Calculated properties

Task: estimate the r²SCAN+rVV10 result for Ru3RhCo2Al6 (Cmmm) (remark: doubtful: it includes the strain energy of another functional's geometry).
Answer: formation energy -0.76 eV/atom

Q: What does DFT (PBE) give for tiemannite (HgSe)?
A: The volume is 30.8 Å³/atom.
Measurements on HgSe (F-43m) find a volume of 28.15 Å³/atom (diffraction).

Q: What does PBE+D3 give for a 2D sheet of H2ZnO2 (under an in-plane biaxial strain of +2%)?
A: The ionization energy is 4.22 eV.

Task: estimate the DFT (PBEsol) result for InAlO3 (R3).
Answer: lattice constant a 5.254 Å, lattice constant c 13.63 Å, density 5.803 g/cm³, mean distance to the nearest neighbour 1.956 Å, shortest distance from O to its first shell of neighbours 1.902 Å and longest distance from O to its first shell of neighbours 2.180 Å